formula & space group & functional & formation energy [eV per atom] & measured \\
\hline
AZTS & #82 & r²SCAN+rVV10 & -0.5 & - \\
LuN$_2$Zr & #129 & r2SCAN meta-GGA & -2.0 & - \\
GeS$_2$Se$_2$Sr$_2$ & #40 & r²SCAN+rVV10 & -1.6 & - \\
CdHg$_2$Se$_4$Zn & #121 & HSE06 hybrid DFT & -0.6 & - \\
(H3O)HgF3 & R3c & r²SCAN+rVV10 & -1.5 & - \\
AlB2-type MgB2 & P6/mmm & revTPSS & -0.1 & formation enthalpy -51.5 kJ/mol (calorimetry) \\
AlGaLi$_2$S$_4$ & #82 & HSE06 hybrid DFT & -1.3 & - \\
CaMgZr12O26 & R-3 & r²SCAN+rVV10 & -3.7 & - \\
As$_3$Br$_2$ClZn$_6$ & #24 & r²SCAN+rVV10 & -0.5 & - \\
H$_5$Lu$_4$NO$_2$ & #111 & r2SCAN meta-GGA & -1.8 & - \\
MgBeF4 & Ia-3d & r2SCAN meta-GGA & -3.5 & - \\
HfIr5Ga2 & P4/mmm & r2SCAN meta-GGA & -0.6 & - \\
Al$_5$GeTi$_2$ & #65 & DFT (PBEsol) & -0.4 & - \\
Ba4Ta2S9 & Imm2 & r2SCAN meta-GGA & -1.9 & - \\
AlMo$_{31}$O$_{48}$ & #146 & r²SCAN+U & -2.0 & - \\
Al$_{15}$C$_{32}$HfLu$_{20}$Pa$_3$Zr & #8 & r2SCAN meta-GGA & -0.6 & - \\
Ba$_2$NiO$_6$Pt & #11 & r²SCAN+U & -1.8 & - \\
AsCsLa$_8$O$_9$Si$_3$Zn$_4$ & #11 & r2SCAN meta-GGA & -2.4 & - \\
ordered In$_{0.5}$Ga$_{0.25}$Al$_{0.25}$P & Pc & r²SCAN+rVV10 & -0.5 & - \\
F$_6$Li$_2$V & #10 & r²SCAN+rVV10 & -3.2 & - \\
Au$_{11}$C$_{30}$PdZr$_{33}$ & #143 & r2SCAN meta-GGA & -0.9 & - \\
PaPt2In & Pnma & r2SCAN meta-GGA & -0.8 & - \\
GeMoSi & #107 & r2SCAN meta-GGA & -0.3 & - \\
Ba3SrC6 & Cm & r²SCAN+rVV10 & -0.2 & - \\
Bi$_3$Mo$_{15}$Sn$_2$ & #123 & r²SCAN+rVV10 & 0.0 & - \\
CsF$_4$Gd & #62 & r2SCAN meta-GGA & -3.9 & - \\
SSe$_3$W$_2$ & #62 & r2SCAN meta-GGA & -0.7 & - \\
B20 GaPt & - & DFT (PBEsol) & -0.7 & formation enthalpy -114.6 kJ/mol (298 K, direct synthesis calorimetry) \\
As$_2$MgZn & #19 & r²SCAN+rVV10 & -0.4 & - \\
N$_3$O$_2$TlZr$_4$ & #166 & r2SCAN meta-GGA & -2.1 & - \\
MgHgGeSiAsP3 & P1 & r2SCAN meta-GGA & -0.3 & - \\
NiPt$_2$Ta & #139 & r2SCAN meta-GGA & -0.7 & - \\